| compound | space group | expt. | method | volume [Å³ per atom] |
|---|---|---|---|---|
| CaMgS2 | R-3m | - | r²SCAN+rVV10 | 20 |
| KAgTa2O6 | #225 | - | DFT-r2SCAN | 13 |
| matlockite-type BaClF | #129 | volume = 23.56 Å³/atom (diffraction) | r²SCAN0 | 23 |
| Ni3Pb2As2 | #166 | - | DFT-r2SCAN | 18 |
| Li4TeO4 | #8 | - | DFT-r2SCAN | 13 |
| LiAlVO3 | C2 | - | DFT-r2SCAN | 9 |
| UMo2B6 | #71 | - | DFT-r2SCAN | 10 |
| Ni7B3 | #186 | - | DFT-PBEsol | 9 |